At the PET-OMat-S (machine-learned potential) level, InGa2Al3As6 (space group P3m1) (at the lattice parameters of InGa2Al3P6) shows a G_H of 30.16 GPa, an isotropic Young's modulus in the Voigt–Reuss–Hill (VRH) scheme of 82.42 GPa, a stiffness matrix element C11 of 143.6 GPa, a stiffness matrix element C12 of 90.05 GPa, a stiffness matrix element C13 of 68.69 GPa and a stiffness matrix element C33 of 182.7 GPa.

At the LDA level, RhSBr (space group P3m1) shows a G_H of 19.73 GPa, an isotropic Young's modulus in the Voigt–Reuss–Hill (VRH) scheme of 51.02 GPa, a stiffness matrix element C11 of 132.1 GPa, a stiffness matrix element C12 of 38.90 GPa and a stiffness matrix element C13 of 24.24 GPa.

According to MEAM (force field), Mn5Co (space group Cmmm) has a G_H of 43.69 GPa, an isotropic Young's modulus in the Voigt–Reuss–Hill (VRH) scheme of 119.3 GPa, a ν_VRH of 0.366, a polycrystalline longitudinal elastic wave velocity v_l of 5.203 km/s, a polycrystalline transverse sound velocity of 2.393 km/s and a θ_D from the mean sound velocity of 349.6 K.

At the SevenNet-0 (machine-learned potential) level, LaMgBi2 (space group I4/mmm) shows a G_H of 16.24 GPa, an isotropic Young's modulus in the Voigt–Reuss–Hill (VRH) scheme of 42.96 GPa, a stiffness matrix element C11 of 73.44 GPa, a stiffness matrix element C12 of 39.98 GPa, a stiffness matrix element C13 of 26.57 GPa and a stiffness matrix element C33 of 46.84 GPa.

At the r²SCAN level, Tl2MnSnTe4 (space group I-42m) shows a G_H of 12.50 GPa, an isotropic Young's modulus in the Voigt–Reuss–Hill (VRH) scheme of 31.80 GPa, a maximum atom-resolved spin moment of 4.517 μB, a ν_VRH of 0.272, a polycrystalline longitudinal elastic wave velocity v_l of 2.421 km/s and a polycrystalline transverse sound velocity of 1.355 km/s.

According to SevenNet-l3i5 (machine-learned potential), MgPb3S4 (space group R-3m) has a G_H of 26.05 GPa, an isotropic Young's modulus in the Voigt–Reuss–Hill (VRH) scheme of 68.04 GPa, a stiffness matrix element C11 of 84.43 GPa, a stiffness matrix element C12 of 41.41 GPa, a stiffness matrix element C13 of 45.57 GPa and a stiffness matrix element C33 of 93.95 GPa.

According to PET-OMat-S (machine-learned potential), Ti4PdCu (space group Cmmm) has a G_H of 36.81 GPa, an isotropic Young's modulus in the Voigt–Reuss–Hill (VRH) scheme of 100.5 GPa, a relative energy vs. the P4/mmm polymorph of 10.52 meV/atom, a ν_VRH of 0.365, a polycrystalline longitudinal elastic wave velocity v_l of 5.237 km/s and a polycrystalline transverse sound velocity of 2.415 km/s.

According to SevenNet-0+D3(BJ) (machine-learned potential), CuAgSbO3 (space group Pc) has a G_H of 20.57 GPa, an isotropic Young's modulus in the Voigt–Reuss–Hill (VRH) scheme of 56.03 GPa, a ν_VRH of 0.362, a polycrystalline longitudinal elastic wave velocity v_l of 3.602 km/s, a polycrystalline transverse sound velocity of 1.676 km/s and a θ_D from the mean sound velocity of 239.6 K.

At the PET-OMat-S (machine-learned potential) level, K4Mg2SnSi (space group Amm2) shows a G_H of 8.06 GPa, an isotropic Young's modulus in the Voigt–Reuss–Hill (VRH) scheme of 20.27 GPa, a ν_VRH of 0.257, a polycrystalline longitudinal elastic wave velocity v_l of 3.548 km/s, a polycrystalline transverse sound velocity of 2.028 km/s and a θ_D from the mean sound velocity of 200.9 K.

At the PET-MAD-S 1.6 (machine-learned potential) level, Cd2Sn2SeS3 (space group I4/mmm) shows a G_H of 27.52 GPa, an isotropic Young's modulus in the Voigt–Reuss–Hill (VRH) scheme of 71.57 GPa, a stiffness matrix element C11 of 116.2 GPa, a stiffness matrix element C12 of 30.01 GPa, a stiffness matrix element C13 of 31.56 GPa and a stiffness matrix element C33 of 119.0 GPa.

At the MACE-MPA-0 (machine-learned potential) level, Sr3Mn2FeO9 (space group P3m1) shows a G_H of 81.64 GPa, an isotropic Young's modulus in the Voigt–Reuss–Hill (VRH) scheme of 203.1 GPa, a stiffness matrix element C11 of 241.1 GPa, a stiffness matrix element C12 of 78.56 GPa, a stiffness matrix element C13 of 74.67 GPa and a stiffness matrix element C33 of 249.6 GPa.

At the GFN1-xTB (tight binding) level, Ga4As3N (space group Pm-3m) shows a G_H of 29.37 GPa, an isotropic Young's modulus in the Voigt–Reuss–Hill (VRH) scheme of 77.94 GPa, a stiffness matrix element C11 of 145.1 GPa, a stiffness matrix element C12 of 39.95 GPa, a stiffness matrix element C44 of 19.47 GPa and a ν_VRH of 0.327.

According to PET-OMat-S (machine-learned potential), PtFeCo6 (space group Cmmm) has a G_H of 85.32 GPa, an isotropic Young's modulus in the Voigt–Reuss–Hill (VRH) scheme of 220.4 GPa, a ν_VRH of 0.292, a polycrystalline longitudinal elastic wave velocity v_l of 5.199 km/s, a polycrystalline transverse sound velocity of 2.819 km/s and a θ_D from the mean sound velocity of 412.6 K.

According to PBEsol, In2MnZnF6 (space group Fm-3m) has a G_H of 24.42 GPa, an isotropic Young's modulus in the Voigt–Reuss–Hill (VRH) scheme of 66.51 GPa, a stiffness matrix element C11 of 121.2 GPa, a stiffness matrix element C12 of 59.72 GPa, a stiffness matrix element C44 of 20.94 GPa and a maximum atom-resolved spin moment of 4.524 μB.

According to PET-MAD-S 1.6 (machine-learned potential), rock-salt SnSb (space group Fm-3m) has a G_H of 32.72 GPa, an isotropic Young's modulus in the Voigt–Reuss–Hill (VRH) scheme of 82.37 GPa, a ν_VRH of 0.259, a polycrystalline longitudinal elastic wave velocity v_l of 3.803 km/s, a polycrystalline transverse sound velocity of 2.169 km/s and a θ_D from the mean sound velocity of 234.4 K. In experiments on SnSb (rhombohedral, incommensurately modulated superlattice, R-3m), the Debye temperature is 208 K (calorimetric, specific heat).

According to MACE-MPA-0+D3(BJ) (machine-learned potential), SrBi2HfO6 (space group R3) has a G_H of 22.74 GPa, an isotropic Young's modulus in the Voigt–Reuss–Hill (VRH) scheme of 63.53 GPa, a stiffness matrix element C11 of 162.5 GPa, a stiffness matrix element C12 of 133.8 GPa, a stiffness matrix element C13 of 66.35 GPa and a stiffness matrix element C33 of 115.7 GPa.